First-principles data

| crystal | symmetry | system | theory | remark | result | measured |
|---|---|---|---|---|---|---|
| Ge2LuO7Y | C2, No. 5 | - | MACE-MPA-0 (machine-learned potential) | - | bulk elastic modulus 126 GPa | - |
| MgZnSiO4 | Imma | - | PET-OMat-S+D3(BJ) (machine-learned potential) | without LO-TO splitting | highest optical phonon frequency at Γ 775 cm^-1 | - |
| Cu4GeS6Si | Cm, No. 8 | - | PET-OMat-S (machine-learned potential) | - | G_Hill 32.12 GPa; Hill Young's modulus EH 84.24 GPa; Poisson's ratio (Hill) 0.311; speed of sound (longitudinal, polycrystalline) 5.332 km s⁻¹; transverse wave speed cT in a polycrystalline solid 2.790 km s⁻¹; Debye temperature from elastic constants 352.2 K | - |
| S5SeSn3 | P31m, No. 157 | - | r2SCAN+D3(BJ) | - | volume 23.6 Å3/atom | - |
| BrClLuScTe2 | Pmm2, No. 25 | +1.5% isotropic strain within the (001) plane | rVV10 | - | computed direct band gap 0.951 eV | - |
| CHfNTi | P4mm, No. 99 | - | hybrid DFT (HSE06) | - | computed band-gap energy 0.00 eV | - |
| AlBiLiO6Sc | R3, No. 146 | -3% strain applied along the [1-100] axis | DFT (r2SCAN) | - | computed direct band gap 1.853 eV | - |
| AlAs2Ga3Sb2 | P3m1, No. 156 | - | DFT (r2SCAN) | - | volume 25.8 Å3/atom | - |
| SC16 gallium monoarsenide | Pa-3, No. 205 | +0.75% isotropic strain within the (111) plane | LAK | - | computed band-gap energy 0.00 eV | unstrained GaAs (zincblende, F-43m): band gap = 1.42 eV (297 K, earlier measurement quoted from literature) |
| BaCaSe4Sr2 | Cmmm, No. 65 | - | PBEsol0+SOC | - | volume 30.0 Å3/atom | - |
| As3GaIn3Sb | R3m, No. 160 | - | hybrid DFT (HSE06) | - | average electron effective mass 0.02 m0 | - |
| Bi4SeTe5 | R-3m, No. 166 | -1.6% strain applied along the [1-100] axis | r2SCAN+rVV10 | - | lowest zone-center optical phonon frequency (negative if imaginary) 14.66 cm^-1 | - |